Experimentally, V2CdO4 (I41/amd) has an ordered moment of 1.19 μB (powder, for V). Within r2SCAN, V<sub>2</sub>CdO<sub>4</sub> (#70) is found to have a largest atom-resolved magnetic moment of 1.51 μ_B.